Computed values

1. TiTaNb2N4 (titanium tantalum niobium nitride) (space group P3m1), ε_biax = +1.5% in the (0001) plane: PET-MAD-S 1.6 (machine-learned potential) strain energy 8.877 meV/atom, mean in-plane stress (negative in compression) 8.924 GPa
2. GaInO3 (gallium indium oxide) (space group R-3): HSE06@PBE calculated energy gap 3.35 eV; vs experiment: GaInO3 (β-Ga2O3 type, C2/m): band gap 3.3 eV (approximate)
3. In4Al2P3As3 (space group P3m1): PBEsol0 calculated minimum vertical band gap 1.758 eV
4. HfCrTiN3 (hafnium chromium titanium nitride) (space group Imm2): SevenNet-0 (machine-learned potential) isotropic shear modulus μ (Hill approximation) 84.39 GPa, VRH-averaged elastic modulus E 228.6 GPa, Poisson's ratio (Voigt–Reuss–Hill average) 0.354, polycrystalline P-wave velocity 6.560 km/s, polycrystalline shear wave velocity 3.117 km/s, ΘD (elastic) 481.2 K
5. Co7GeSi (space group P3m1): PBE a-axis length 3.970 Å, c lattice constant 7.342 Å, ρ 8.503 g/cm³, avg. NN distance rNN 2.370 Å, minimum first-shell distance around Co 2.313 Å, distance from cobalt to the furthest atom in its first coordination sphere 2.989 Å
6. In2GaSc3N6 (indium gallium scandium nitride) (space group Cm): PBE cell volume per atom 14.6 A^3/atom
7. GeTi3O8 (space group P312), -4.5% uniaxial deformation along [0001]: LDA strain energy 10.28 meV/atom, uniaxial stress σ (positive in tension) -2.935 GPa
8. Ni-Pt-Pd compound Ni2PtPd (space group Pmmm): MACE-MPA-0 (machine-learned potential) incompressibility 199 GPa
9. θ-TaN (space group P-6m2), +1.6% uniaxial strain along [1-100]: PBEsol a-axis length 2.958 Å, c lattice constant 2.867 Å, ρ 15.05 g/cm³, avg. NN distance rNN 2.218 Å, minimum first-shell distance around Ta 2.218 Å, distance from tantalum to the furthest atom in its first coordination sphere 2.234 Å; vs experiment: unstrained TaN (P-6m2): a = 2.94, c = 2.89 Å (single crystal, single-crystal XRD); unstrained TaN (phase not stated): density 14.4 g/cm³
10. CdZnTe2 (cadmium zinc telluride) (space group P3m1), +1.6% uniaxial deformation along [1-100]: bond-order (force field) strain energy 1.142 meV/atom, uniaxial stress σ (positive in tension) 0.767 GPa
11. ThTiB4 (thorium titanium boride) (space group Cmmm), fixed ThVB4 cell: PBEsol (remark: without LO-TO splitting) maximum zone-center phonon frequency (no LO-TO splitting) 891 cm⁻¹
12. Pb3ZrSn2O9 (lead zirconium tin oxide) (space group Pmm2): r²SCAN calculated minimum vertical band gap 2.732 eV
13. MoReS4, sheet, -1.5% biaxial strain in its plane: PBE D(E) averaged from about 0.2 eV below to about 0.2 eV above EF 0.462 states/eV per atom, strain energy 3.957 meV/atom, mean normal membrane stress (tension positive) -1.736 N/m
14. ZrO2 (zirconium oxide) (space group C2/m): PBEsol (remark: without LO-TO splitting) maximum zone-center phonon frequency (no LO-TO splitting) 809 cm⁻¹; vs experiment: ZrO2 (monoclinic, P21/c): highest zone-centre phonon 757 cm⁻¹ (highest Raman-active mode, Raman spectroscopy)
15. HfSSe (space group P2/m), +0.5% uniaxial deformation along [001]: HSE06@PBE calculated energy gap 1.19 eV
16. Gd-In compound GdIn (space group Pm-3m): PBEsol total magnetic moment per atom 3.60 μB/atom
17. TlVGe2O6 (space group C2/c): PBE+U a-axis length 10.44 Å, b lattice parameter 9.504 Å, c lattice constant 5.654 Å, β (conventional cell) 104.4 degrees
18. Co3NiSi8 (cobalt nickel silicide) (space group Cmmm), +4.5% uniaxial deformation along [100]: PBE distance from cobalt to the furthest atom in its first coordination sphere 2.366 Å, average strain perpendicular to the loading direction -1.175 %
19. Mn2SeTe (space group P4mm): rev-vdW-DF2 cell volume per atom 20.1 A^3/atom
20. ZrSn3S3Se5 (space group Pm): PET-OMat-S+D3(BJ) (machine-learned potential) cell volume per atom 24.4 A^3/atom
21. C, atomically thin sheet: PBE vacuum work function 4.41 eV
22. Eu5NiPb3 (space group P63/mcm): PBE+U a-axis length 10.03 Å, c lattice constant 6.915 Å
23. Ca3Hf3Cd2C2 (calcium hafnium cadmium carbide) (space group P-4m2), ε_biax = -1.5% in the (001) plane: PBEsol cell volume per atom 20.3 A^3/atom
24. Sn2GeSi (space group Pmm2), ε_biax = +1.5% in the (001) plane: TPSS D(E) averaged from about 0.2 eV below to about 0.2 eV above EF 0.058 states/eV per atom
25. CuPbF6 (copper lead fluoride) (space group P-1), sheared by +2.25% between the [001] and [100] axes: PBEsol calculated energy gap 0.00 eV
26. Fe2CoPt3Ni2 (space group Pmmm): MACE-MPA-0 (machine-learned potential) wavenumber of the lowest-lying optical phonon at the Brillouin zone centre (negative if imaginary) 88.05 cm⁻¹
27. HfSiO4 (space group Cmc21): MACE-MPA-0+D3(BJ) (machine-learned potential) cell volume per atom 23.3 A^3/atom; vs experiment: HfSiO4 (I41/amd): volume 10.73 Å³/atom (diffraction)
28. Ga7AlAs6Sb2 (space group Pm): MACE-MPA-0 (machine-learned potential) (remark: without LO-TO splitting) maximum zone-center phonon frequency (no LO-TO splitting) 331 cm⁻¹
29. HgZnSSe (space group R3m), ε_biax = +3% in the (0001) plane: LAK cell volume per atom 26.4 A^3/atom
30. TaNbW2S8 (space group Cmmm), +4.5% shear strain between [001] and [100]: LDA avg. NN distance rNN 2.358 Å, minimum first-shell distance around W 2.292 Å, distance from tungsten to the furthest atom in its first coordination sphere 2.439 Å
31. ZrTi3N4 (space group C2/m): LDA (remark: doubtful: it includes the strain energy of another functional's geometry) heat of formation -2.13 eV per atom
32. 3R-MoS2 (space group R3m), ε_biax = -1% in the (0001) plane: PET-MAD-S 1.6+D3(BJ) (machine-learned potential) strain energy 3.484 meV/atom, mean in-plane stress (negative in compression) -3.177 GPa